DFT results

Formula & Symmetry & System & Theory & Remark & Result & experiment \\
\hline
CsMoO$_{2}$F$_{3}$ & Imma & - & r2SCAN meta-GGA & - & shear modulus G 9 GPa; Young's modulus of elasticity 25 GPa & - \\
Ta$_{6}$Si$_{3}$B & P6$_{3}$/mcm & - & r2SCAN meta-GGA & - & formation enthalpy -0.23 eV per atom & - \\
TlGe2Te3 & C2/m & - & HSEsol & - & formation enthalpy -0.11 eV per atom & - \\
LiCrO$_{2}$ & Fd$\bar{3}$m & - & r2SCAN+U & - & cell volume per atom 8.7 Å^3/atom & LiCrO2 (R-3m): volume = 8.76 Å³/atom (diffraction) \\
Sc3In & Pm-3m & no spin & DFT (PBE) & - & formation enthalpy -0.28 eV per atom & - \\
MgTi$_{2}$O$_{4}$ & Fd$\bar{3}$m & - & r2SCAN meta-GGA & - & calculated density 4.01 g/cm3; DOS at the Fermi level 0.48 per eV per atom & density = 4.05 g/cm³ (spinel, pycnometry) \\
Ca$_{2}$CoO$_{4}$ & I4/mmm & - & r2SCAN meta-GGA & the magnetic order is undecided & highest magnetic moment on any atom 1.55 Bohr magnetons; μ_0M_s 0.00 T; absolute DOS spin polarization at E$_{F}$ 0.0 %; ferromagnetic stabilization energy relative to the lowest competing magnetic order 0.0 meV per magnetic atom & - \\
NdAgSe$_{2}$ & R$\bar{3}$m & - & r2SCAN+rVV10 & - & cell volume per atom 25.0 Å^3/atom & - \\
D024 ZrPd3 & P63/mmc & - & r2SCAN meta-GGA & - & formation enthalpy -0.85 eV per atom & formation enthalpy = -338 kJ/mol \\
LiPt & P$\bar{6}$m2 & - & r2SCAN meta-GGA & - & calculated density 12.34 g/cm3; E$_{hull}$ (compound itself excluded from the hull) -72 meV per atom; E$_{coh}$ 4.27 eV per atom; DOS at the Fermi level 0.28 per eV per atom & - \\
MnFe$_{2}$Al$_{5}$ & I4/mmm & - & r2SCAN meta-GGA & the magnetic order is undecided & highest magnetic moment on any atom 2.77 Bohr magnetons; μ_0M_s 0.76 T; absolute DOS spin polarization at E$_{F}$ 57 %; ferromagnetic stabilization energy relative to the lowest competing magnetic order 1 meV per magnetic atom & - \\
hexagonal Y2O2S & P-3m1 & - & HSE06 hybrid DFT & - & computed smallest direct gap 4.41 eV & - \\